DFT-r2SCAN run on O3-type CrNaS₂ (remark: without LO-TO splitting) finished: highest phonon wavenumber at q = 0 (without LO–TO splitting) = 342 cm⁻¹
DFT-r2SCAN run on BaMn2As2 (I4/mmm) finished: 1D u_rms(Ba) at 298 K = 0.116 Å, 1D u_rms(Mn) at 298 K = 0.096 Å, 1D u_rms(As) at 298 K = 0.094 Å
DFT-r2SCAN run on PuBa₂N₃ (Cmcm) finished: Pu-site μ_spin magnitude (incl. SOC) = 2.09 Bohr magnetons
r2SCAN + SOC run on CaGe₃S₄ (Cmcm), holes (remark: The undoped crystal's own electrons and holes change the coefficient by 10 μV/K or more up to 10¹⁸ per cm³ at 900 K, and the second set's often at heavier doping and lower temperature too. Those values hang on the gap, and on giving electrons and holes the same relaxation time. r2SCAN usually makes a gap too narrow. HSE06 gives these bands a gap of 1.10 eV) finished: thermopower at 900 K for a doping level of 1e+18 cm⁻³ = 404 μV/K, thermopower at 900 K for a doping level of 1e+19 cm⁻³ = 268 μV/K, thermopower at 900 K for a doping level of 1e+20 cm⁻³ = 122 μV/K
DFT-HSE06 run on CrCoCuF₆ (P-31c) finished: ε∞ = 2.83, optical refractive index = 1.68, Δn = 0.056, reflectivity below the band gap = 0.065, electronic dipole polarizability = 9.68 Å³ per formula unit
DFT-r2SCAN run on Li₃OBr antiperovskite, 300 K finished: 50% quantile of the κL-weighted phonon frequency distribution for a 100 nm grain size = 97 cm⁻¹, 90% quantile of the κL-weighted phonon frequency distribution for a 100 nm grain size = 360 cm⁻¹
DFT-r2SCAN run on IrIn₆O₁₂ (R-3), 600 K finished: lattice thermal conductivity along the a axis = 1.9 W/(m·K), κL,b = 1.9 W/(m·K), lattice thermal conductivity κl in the c direction = 2.5 W/(m·K)
DFT-HSE06 run on cubic double perovskite BiBa₂SbO₆ finished: ε∞ = 4.62, optical refractive index = 2.15, Δn = 0.000, reflectivity below the band gap = 0.133, electronic dipole polarizability = 20.6 Å³ per formula unit
DFT-r2SCAN run on GaAl7N8 (Cm), at 300 K finished: lattice contribution to the thermal conductivity = 140 W/(m·K), lattice thermal conductivity κ_pure of isotopically pure material = 140 W/(m·K), polycrystalline lattice thermal conductivity (100 nm grain size) = 37 W/(m·K), phononic thermal diffusivity = 58 mm²/s, ρc_v = 2.41 MJ/(m³ K), heat-capacity-weighted anharmonic phonon linewidth as a percentage of frequency = 0.22
DFT-r2SCAN run on CdS₂O₇ (P2₁/c) finished: vibrational free energy at 50 K = 94 meV atom⁻¹, vibrational free energy at 100 K = 91 meV atom⁻¹, vibrational free energy at 200 K = 80 meV atom⁻¹, vibrational free energy at 298 K = 63 meV atom⁻¹, vibrational free energy at 600 K = -20 meV atom⁻¹, vibrational free energy at 1000 K = -181 meV atom⁻¹
r2SCAN + SOC run on SrBa₂S₃ (Immm), electrons finished: thermopower at 900 K for a doping level of 1e+18 cm⁻³ = -643 μV/K, thermopower at 900 K for a doping level of 1e+19 cm⁻³ = -446 μV/K, thermopower at 900 K for a doping level of 1e+20 cm⁻³ = -252 μV/K, thermopower at 900 K for a doping level of 1e+21 cm⁻³ = -92 μV/K
DFT-r2SCAN run on LiEuS₂O₈ (P-4n2) finished: average volume per atom = 14.8 Å³/atom; vs observed: LiEuS2O8 (Pnn2): volume 13.51 Å³/atom (diffraction)
DFT-r2SCAN run on Al₂NiSc (Cmcm) finished: 1D u_rms(Sc) at 0 K = 0.046 Å, 1D u_rms(Ni) at 0 K = 0.041 Å, 1D u_rms(Al) at 0 K = 0.050 Å
DFT-r2SCAN run on Al₂Ge₂O₇ (C2/c), 300 K finished: phonon frequency below which 50% of the heat is carried = 62 cm⁻¹, phonon frequency below which 90% of the heat is carried = 204 cm⁻¹
DFT-r2SCAN run on Ru2Al3 (I4/mmm) finished: phonon energy ħω below which 50% of the resistivity ρ(77 K) arises = 18 meV
DFT-r2SCAN run on Pd₅MgP (P4/mmm) finished: direction-averaged coefficient of linear thermal expansion (CLTE) at 300 K = 11.5 ppm/°C, linear thermal expansivity α averaged over the range 300–1000 K = 12.1 ppm/°C, direction-averaged linear thermal expansivity at 300 K from a full quasi-harmonic calculation = 12.4 ppm/°C, mode-averaged Grüneisen parameter ⟨γ⟩ at T = 300 K = 2.08, rate of pressure rise with temperature at constant volume at 300 K = 5.4 MPa/K, relative volume increase due to zero-point motion = 0.47 % of volume
DFT-r2SCAN run on Mg6ZrO8 (Fm-3m) finished: most intense Raman peak = 689 cm⁻¹, Raman peak area percent (strongest line) = 76, Raman scattering efficiency S of the strongest mode = 56 ×10⁻⁹ per cm per sr, Raman efficiency summed over all modes = 73 ×10⁻⁹ per cm per sr, average electronic dielectric constant = 3.19
r2SCAN + SOC run on Be₂KB₃O₇ (C2/c), electrons finished: thermopower at 600 K for a doping level of 1e+18 cm⁻³ = -514 μV/K, thermopower at 600 K for a doping level of 1e+19 cm⁻³ = -317 μV/K, thermopower at 600 K for a doping level of 1e+20 cm⁻³ = -139 μV/K
r2SCAN+U run on CrGdTeO₆ (P-31c) finished: vibrational free energy at 50 K = 72 meV atom⁻¹, vibrational free energy at 100 K = 71 meV atom⁻¹, vibrational free energy at 200 K = 63 meV atom⁻¹, vibrational free energy at 298 K = 48 meV atom⁻¹, vibrational free energy at 600 K = -32 meV atom⁻¹, vibrational free energy at 1000 K = -193 meV atom⁻¹
DFT-r2SCAN run on double perovskite EuBa₂SbO₆ finished: E_form = -2.74 eV atom⁻¹
DFT-r2SCAN run on Y3GaS6 (Cmc21) finished: ε∞ = 5.94, ionic dielectric constant ε_ion = 6.82, optical refractive index = 2.44, Δn = 0.061, reflectivity below the band gap = 0.175, electronic dipole polarizability = 34.0 Å³ per formula unit
r2SCAN+U run on Ba2HfMoO6 (I4/mmm) finished: average self-force constant of Ba = 103 N/m, average self-force constant of Hf = 361 N/m, average self-force constant of Mo = 422 N/m, average self-force constant of O = 171 N/m
r2SCAN + SOC run on BaTe (Pm-3m) (remark: The undoped crystal's own electrons and holes change the coefficient by 10 μV/K or more up to 10¹⁸ per cm³ at 900 K, and the second set's often at heavier doping and lower temperature too. Those values hang on the gap, and on giving electrons and holes the same relaxation time. r2SCAN usually makes a gap too narrow. HSE06 gives these bands a gap of 1.42 eV) finished: undoped Seebeck coefficient α at 600 K (scattering rate ∝ DOS) = -220 μV/K, undoped Seebeck coefficient α at 900 K (scattering rate ∝ DOS) = -227 μV/K
DFT-r2SCAN run on LiScF4 (I41/a), at 300 K finished: lattice thermal conductivity along the a axis = 5.1 W/(m·K), κL,b = 5.1 W/(m·K), lattice thermal conductivity κl in the c direction = 5.2 W/(m·K)